Computed values

- Ge3TeSe2 [P3m1, trigonal], wavelength: 589: HSE refractive index at 589 nm on HSE06's bands 5.19, birefringence at 589 nm on HSE06's bands 0.908
- Ag2InGaTe4 [I-4]: HSE theoretical band gap 1.12 eV; vs measured: AgGa0.5In0.5Te2 (alloy, I-42d): band gap 1.14 eV (film, optical absorption)
- Tl2MgF8 [C2/m]: HSE theoretical band gap 4.26 eV
- Ga4TeSe3 [Cm, monoclinic]: HSE theoretical band gap 1.76 eV
- PdSiSe3 [C2/m, monoclinic]: r²SCAN+rVV10 density 5.17 g/cm³, energy above competing phases -1 meV/atom, cohesive energy 3.93 eV/atom
- GaAlO3 [R32, rhombohedral]: r²SCAN shear modulus 129 GPa, Young's modulus 330 GPa
- Ba3ZnON2 [P4/mmm], (110) surface: the study of adsorption in HSE06+D4 (starting from r²SCAN+rVV10's structures) adsorption energy of CO by HSE06+D4 -2.45 eV
- HgCd3Se4 [P-4m2]: GGA-PBEsol net moment 0.00 μB/atom
- Al2Hf5N3 [R-3m, rhombohedral], neutral Al-site vacancy: r²SCAN change of the net moment by a vacancy 0.00 μB
- Mg3ZnS4 [P-43m, cubic]: r²SCAN+rVV10 shear modulus 23 GPa, Young's modulus 62 GPa
- tetragonal thallium indium diselenide [I4/mcm, tetragonal], (100) facet: r²SCAN surface energy 0.20 J/m2
- La3Tl [Pm-3m, cubic]: r²SCAN shear modulus 22 GPa, Young's modulus 55 GPa
- Hf2Nb2Rh [I4/mmm, tetragonal]: r²SCAN energy of formation -0.41 eV/atom
- MgCd2Te3 [Cc, monoclinic]: r²SCAN density 5.04 g/cm³, energy above competing phases 1 meV/atom, cohesive energy 2.51 eV/atom
- paraelectric antimony sulfoiodide [Pnma, orthorhombic]: G0W0@r²SCAN (with r²SCAN's spin-orbit coupling added) theoretical least direct gap by G0W0 with spin-orbit coupling 2.39 eV, theoretical excess of the least direct gap over the band gap by G0W0 with spin-orbit coupling 0.13 eV
- antifluorite rubidium oxide: r²SCAN shear modulus 11 GPa, Young's modulus 28 GPa
- Sm2Co5Ga2 [R-3m]: r²SCAN volume 15.4 Å³/atom
- Mg3V2O8 (magnesium orthovanadate) [Cmce, orthorhombic]: r²SCAN volume 10.9 Å³/atom
- Sc5TiN6 [C2/m, monoclinic], interstitial C atom: r²SCAN binding energy of one added C atom -4.23 eV, volume that one added C atom takes up 12.3 Å³, change of the cell's net moment with one C atom added 0.00 μB
- Ni5Cu7 [Cmmm]: r²SCAN volume 11.0 Å³/atom
- Tl3AsO4 (thallium(I) arsenate) [P6_3, hexagonal]: HSE theoretical least direct gap 3.59 eV
- L12 LuPt3 [Pm-3m], neutral Pt vacancy: r²SCAN with the RPA's correction energy of a vacancy of Pt with the RPA's correction 1.98 eV
- Sr2H2Te [I4/mmm, tetragonal]: r²SCAN+U ΔSCF, scaled to measurement estimated energy of Ce³⁺'s lowest 4f-5d absorption 2.17 eV
- Gd4N2S3 [C2/m]: HSE theoretical least direct gap 2.27 eV
- Sr26MnO27 [Fm-3m, cubic]: r²SCAN0 density 5.09 g/cm³, energy above competing phases 18 meV/atom
- BaCuO2 [Cmcm], (010) surface: r²SCAN ionization energy 2.55 eV
- CdAlSbS [Cc, monoclinic]: r²SCAN+rVV10 hole mass in the lightest direction 0.47 mₑ, hole mass in the heaviest direction 3.06 mₑ, distance from the holes' edge to the other spin's 0.00 eV, holes' distance to the next band at their edge 0.62 eV
- Gd3LuTa12O36 [Cm, monoclinic], (110) facet: r²SCAN (remark: may be polar) surface energy 1.64 J/m2
- LaVO4 [P21/c]: an optimally tuned hybrid (PBE-based) tuned share of exact exchange at short range 21.8 %, spread of the Wannier function that it's tuned on 1.10 Å²
- CaZn2N2 [P-3m1]: r²SCAN hole mass in the heaviest direction 1.49 mₑ, holes' distance to the next band at their edge 0.00 eV, holes' least distance to the next band, among the states near their edge 0.00 eV, distance from the holes' edge to the other spin's 0.00 eV
- Mn4Sb3Te [P-6m2], (11-22) surface: r²SCAN surface energy 0.70 J/m2
- GaAl2P3 [Cc, monoclinic], Be dopant on an Al site: derived from HSE06 and from a hydrogen-like model (on r²SCAN's band mass) distance of the dopant's acceptor level from the nearer band edge 0.08 eV